L12 Pt3Pb (Pm-3m), Al substituting for Pb, 1 in 8 by DFT-PBEsol -> unit cell dimension a 4.046 angstrom, average nearest-neighbor distance at the 12-coordinate dopant site 2.773 angstrom, atomic volume change ΔΩ/Ω0 -1.605 %
Ti2TaAlC2 (P6_3mc, hexagonal), Nb_{Ta}, 16.7% Nb-doped by DFT-PBEsol -> unit cell dimension a 3.071 angstrom, cell parameter along the c axis 18.52 angstrom, average nearest-neighbor distance at the 3-coordinate dopant site 2.140 angstrom, atomic volume change ΔΩ/Ω0 0.044 %
niobium oxide arsenate (P4/nmm, tetragonal), Mo_{As}, 1 of 4 replaced by DFT-r2SCAN (remark: doubtful) -> unit cell dimension a 6.770 angstrom, cell parameter along the c axis 4.057 angstrom
TiRu2IrO8 (Cmm2, orthorhombic) by DFT (LDA) -> unit cell dimension a 6.329 angstrom, cell parameter along the b axis 6.381 angstrom, cell parameter along the c axis 6.057 angstrom
WS2 (P63/mmc), Sb substituting for W, 1 in 8 by PBE+D3(BJ) -> unit cell dimension a 3.235 angstrom, cell parameter along the c axis 11.99 angstrom, average nearest-neighbor distance at the 6-coordinate dopant site 2.531 angstrom, atomic volume change ΔΩ/Ω0 4.022 %
ε-Ti2N (P42/mnm) by DFT-PBE -> unit cell dimension a 4.953 angstrom, cell parameter along the c axis 3.034 angstrom; vs experiment: a = 4.945, c = 3.034 Å (rutile)
stannite-type CCoTS by DFT-r2SCAN -> unit cell dimension a 5.375 angstrom, cell parameter along the c axis 10.72 angstrom; vs experiment: a = 5.399 Å (tetragonal)
rock-salt NaF (Fm-3m), Pb substituting for Na, 1 in 16 by DFT-PBEsol -> unit cell dimension a 4.730 angstrom, average nearest-neighbor distance at the 6-coordinate dopant site 2.530 angstrom, atomic volume change ΔΩ/Ω0 6.784 %
CsKBr2, (11-20)-oriented slab, film thickness ~7 Å by DFT-PBEsol -> unit cell dimension a 8.154 angstrom, cell parameter along the b axis 8.375 angstrom, mean NN distance 3.227 angstrom, thickness t measured between outermost atomic centres 4.903 angstrom
HfMoSi (Pnma, orthorhombic) by DFT-PBEsol -> unit cell dimension a 6.909 angstrom, cell parameter along the b axis 3.461 angstrom, cell parameter along the c axis 8.141 angstrom, theoretical density 10.32 g/cm³, mean NN distance 2.569 angstrom, shortest interatomic contact 2.497 angstrom
Sn2Ge3 (Cm) by DFT-PBEsol -> unit cell dimension a 22.18 angstrom, cell parameter along the b axis 4.252 angstrom, cell parameter along the c axis 6.014 angstrom, lattice angle β of the conventional cell 105.7 deg
SnSiO4 (I4_1md, tetragonal) by DFT-r2SCAN -> unit cell dimension a 6.371 angstrom, cell parameter along the c axis 5.900 angstrom, theoretical density 5.847 g/cm³, mean NN distance 1.808 angstrom, mean separation ⟨d⟩ between tin and its 6 closest neighbors 2.030 angstrom
CsKMnH6 (F-43m, cubic) by DFT-PBEsol -> unit cell dimension a 8.492 angstrom, theoretical density 2.527 g/cm³, mean NN distance 1.956 angstrom, shortest interatomic contact 1.647 angstrom
In2BAlSb4 (P1, triclinic) by DFT-PBEsol -> unit cell dimension a 4.288 angstrom, cell parameter along the b axis 7.503 angstrom, cell parameter along the c axis 7.536 angstrom, theoretical density 5.465 g/cm³, mean NN distance 2.519 angstrom, mean separation ⟨d⟩ between boron and its 4 closest neighbors 2.398 angstrom
SiGe (P6_3mc, hexagonal), Pb_{Ge} (site 1 of 2), 1 of 16 replaced by DFT-PBEsol -> unit cell dimension a 3.945 angstrom, cell parameter along the c axis 12.95 angstrom, average nearest-neighbor distance at the 4-coordinate dopant site 2.585 angstrom, atomic volume change ΔΩ/Ω0 1.909 %
YSeH (P-6m2, hexagonal) by DFT-r2SCAN -> unit cell dimension a 3.839 angstrom, cell parameter along the c axis 3.918 angstrom; vs experiment: a = 3.833 Å
EuMnCoAs2 (I-4m2, tetragonal) by DFT-PBEsol -> unit cell dimension a 3.930 angstrom, cell parameter along the c axis 10.53 angstrom, theoretical density 8.492 g/cm³, mean NN distance 2.462 angstrom, shortest interatomic contact 2.295 angstrom
TaFe2 (Fd-3m, cubic) by DFT-PBEsol -> unit cell dimension a 6.707 angstrom
ScInAlN3 (P3m1, trigonal) by DFT (LDA) -> unit cell dimension a 3.099 angstrom, cell parameter along the c axis 7.552 angstrom
rock-salt NaCl (Fm-3m, cubic) by DFT-PBE -> unit cell dimension a 5.684 angstrom, theoretical density 2.113 g/cm³, mean NN distance 2.842 angstrom, shortest interatomic contact 2.842 angstrom; vs experiment: a = 5.6 Å (rocksalt (B1), possibly corrected for zero-point motion), density = 2150 kg/m³, or 2.15 g/cm³ (halite)
WPtS3Te (P3m1, trigonal), In_{W}, 1 of 4 replaced by rev-vdW-DF2 -> unit cell dimension a 3.467 angstrom, cell parameter along the c axis 12.01 angstrom, average nearest-neighbor distance at the 6-coordinate dopant site 2.780 angstrom, atomic volume change ΔΩ/Ω0 2.130 %
Ga4Se3S (P3m1, trigonal), Pb_{Ga} (site 3 of 4), 25% Pb-doped by PBE+D3(BJ) -> unit cell dimension a 3.766 angstrom, cell parameter along the c axis 16.12 angstrom, average nearest-neighbor distance at the 4-coordinate dopant site 2.862 angstrom
MgZnO2 (P-6m2, hexagonal), Li_{Mg}, 1 of 8 replaced by DFT-PBEsol -> unit cell dimension a 3.477 angstrom, cell parameter along the c axis 4.228 angstrom, average nearest-neighbor distance at the 5-coordinate dopant site 2.093 angstrom, atomic volume change ΔΩ/Ω0 -1.124 %
rock-salt indium monotelluride by DFT-PBEsol -> unit cell dimension a 6.149 angstrom; vs experiment: a = 6.18 Å (cubic rocksalt, 300 K, powder X-ray diffraction)